Computed values

TaTiSi in I4/mmm by optB88-vdW -> cell volume per atom 15.7 A^3/atom
Cu3ZnGa2 in P4/mmm by PBEsol -> cell volume per atom 12.9 A^3/atom
Al4NPSbAs in I-4 by r2SCAN -> cell volume per atom 19.5 A^3/atom
Mg3Zr2 in R-3m by OFR2 -> cell volume per atom 22.7 A^3/atom
Ca2BaF6 in Immm by optB88-vdW -> cell volume per atom 15.8 A^3/atom
CuTa in Pmmn by PBEsol -> cell volume per atom 14.8 A^3/atom
AlOsMoLi in F-43m, -2.4% biaxial strain in the (001) plane by r2SCAN -> cell volume per atom 13.5 A^3/atom
AgC4N3 in Ima2 by PET-OMat-S+D3(BJ) (machine-learned potential) -> cell volume per atom 15.5 A^3/atom
InAuCu2 in P4/mmm by PBEsol -> cell volume per atom 15.0 A^3/atom
Zn3BeTe4 in I-42m, +1% biaxial strain in the (001) plane by WC -> cell volume per atom 26.4 A^3/atom
InGaAsSb in P3m1 by SCAN+rVV10 -> cell volume per atom 28.4 A^3/atom
Mo2NbTi in Pm by r2SCAN -> cell volume per atom 16.3 A^3/atom
Ni2In3 in P-3m1, +1.6% uniaxial strain along [11-20] by PBEsol -> cell volume per atom 17.4 A^3/atom [observed: unstrained Ni2In3 (P-3m1): volume 17.65 Å³/atom (diffraction)]
K2Tl3InCl6 in C2 by r2SCAN+SOC -> cell volume per atom 32.3 A^3/atom
Ge3C in P-3m1 by PBEsol -> cell volume per atom 17.4 A^3/atom
Nb3Zr3C4 in C2 by AM05 -> cell volume per atom 13.8 A^3/atom
AlAsO4 in I-4, +2% biaxial strain in the (001) plane by HSE06 -> cell volume per atom 17.4 A^3/atom [observed: unstrained AlAsO4 (P3121): volume 13.68 Å³/atom (diffraction)]
Ga5InP6 in Pmm2 by GFN1-xTB (tight binding) -> cell volume per atom 22.9 A^3/atom
Al3InP2As2 in Pmm2 by PET-OMat-S (machine-learned potential) -> cell volume per atom 23.5 A^3/atom
LuSc3S4F4 in I4mm by HISS+SOC -> cell volume per atom 14.1 A^3/atom
Au4SnSb in P4mm by PBEsol -> cell volume per atom 20.2 A^3/atom
Bi2O2S in P-3m1 by PBEsol -> cell volume per atom 18.2 A^3/atom
Zn2Be2MgS5 in R3m by PBEsol -> cell volume per atom 17.8 A^3/atom
Ga7InAs8 in R3m by PBEsol -> cell volume per atom 23.3 A^3/atom